First-principles data

* alpha-tin: WC density of states within about 0.2 eV of the Fermi energy 0.068 states/eV per atom, Hill-averaged shear modulus GH 21.83 GPa, E_Hill 55.95 GPa, elastic stiffness constant C11 63.10 GPa, elastic stiffness constant C12 32.47 GPa, elastic stiffness constant C44 27.68 GPa; vs observed: C11 69 GPa (inelastic neutron scattering), C12 29.3 GPa (gray tin), C44 36.2 GPa (gray tin, 300 K); Sn (I41/amd): shear modulus 19 GPa (single crystal), Young's modulus 49.9 GPa (cast)
* tetragonal ordered Cs0.5Rb0.5Br (space group P4/mmm, #123): AM05 average electron effective mass 0.33 m₀
* orthorhombic Co2Fe3Ni7 (space group Pmmm, #47): MACE-MPA-0 (machine-learned potential) Hill-averaged shear modulus GH 99.91 GPa, E_Hill 257.2 GPa
* trigonal Ge2Lu2O5 (space group P-3m1, #164), at 6 GPa: PBE (remark: doubtful) unit-cell parameter c 12.32 Å, crystallographic density Dx 7.921 g cm⁻³, volume change -11.97 %
* alpha-silicon nitride (space group P31c, #159): LDA computed VBM–CBM gap 4.52 eV; vs observed: optical gap 5.6 eV (powder, diffuse reflectance edge)
* rhombohedral Al2O6SiSn (space group R3, #146), on the lattice of SnAl2GeO6: PBEsol computed VBM–CBM gap 2.00 eV
* orthorhombic O6Sr2TiZr (space group Amm2, #38): PBEsol volume 13.3 Å^3/atom
* orthorhombic Mg4SSeTe2 (space group Imm2, #44): PBE (remark: doubtful) hole conductivity effective mass (directional harmonic mean) 0.579 m₀